Simulation summary

[MS2] titanium monoaluminide (space group Fd-3m): net spin moment = 0.68 μB per atom
[AM05] VNi (space group Pm-3m): net spin moment = 0.49 μB per atom
[DFT (PBEsol)] Mn4Zn3GaPb4 (space group Amm2) (remark: not the ground state): net spin moment = 0.75 μB per atom
[WC] SrCoF6 (space group R-3m): net spin moment = 0.12 μB per atom
[HSE06 hybrid DFT] LiSmS2 (space group R-3m): net spin moment = 1.25 μB per atom
[r2SCAN meta-GGA] K2CuF2Br2 (space group C2/m): net spin moment = 0.14 μB per atom
[DFT (PBEsol)] CrCu3Te2Se2 (space group Cmm2): net spin moment = 0.12 μB per atom
[HSE06 hybrid DFT] Fe2Co3Ge (space group P-3m1), -2% uniaxial strain along [0001]: net spin moment = 1.83 μB per atom
[DFT (PBEsol)] Mo2Co3Cu (space group P-6m2) (remark: doubtful: two programs disagree under PBEsol): net spin moment = 0.09 μB per atom
[PBEsol+SOC] Ba2CrO4 (space group I4/mmm), on the lattice of Ba2MoO4: net spin moment = 0.29 μB per atom
[DFT (PBEsol)] RbCrS2 (space group R3m), +2% biaxial strain in the (10-10) plane, other dimensions held: net spin moment = 0.75 μB per atom
[DFT (PBEsol)] rhombohedral bismuth iron oxide, -0.5% uniaxial strain along [0001]: net spin moment = 0.00 μB per atom [experiment: BiFeO3 (perovskite): saturation moment per atom 0.01 μB (in a saturating field, 5 K, weak ferromagnetism of canted antiferromagnet, epitaxial film, SQUID magnetometry)]
[M06-SX] perovskite strontium ferrate(IV): net spin moment = 0.80 μB per atom [experiment: saturation moment per atom 0.7 μB (in a saturating field, 4 K, pulsed-field magnetization along [111])]
[r2SCAN meta-GGA] HfZr2Co6Sn3 (space group Immm): net spin moment = 0.50 μB per atom
[HSE06 hybrid DFT] double perovskite Ba2ErTaO6: net spin moment = 0.30 μB per atom
[HSE06 hybrid DFT] BaFeAsO6 (space group P312), on the lattice of BaRuAsO6: net spin moment = 0.33 μB per atom
[WC] Cd2Fe3Si (space group R-3m), +0.8% biaxial strain in the (0001) plane: net spin moment = 1.03 μB per atom
[r²SCAN+D3(BJ)] MoWAu10 (space group C2/m): net spin moment = 0.10 μB per atom
[optB88-vdW] VSeCl (space group P21/m) (remark: doubtful: the result may owe much to the strain of another method's geometry): net spin moment = 0.11 μB per atom
[PBEsol+SOC] TaMnPt2 (space group Fmmm): net spin moment = 0.71 μB per atom
[rVV10] LiMn3S4F2 (space group P-3m1), -1% uniaxial strain along [11-20]: net spin moment = 1.19 μB per atom
[WC] CrPt3 (space group Pm-3m), on the lattice of CrAu3: net spin moment = 0.75 μB per atom [experiment: CrPt3 (Pm-3m): net moment 0.63 μB/atom (from the magnetisation, on an annealed alloy)]
[CAM-B3LYP] La2InFeO6 (space group R-3) (remark: not the ground state): net spin moment = 0.50 μB per atom
[HSE06 hybrid DFT] BaCoSO (space group P2_1/m): net spin moment = 0.00 μB per atom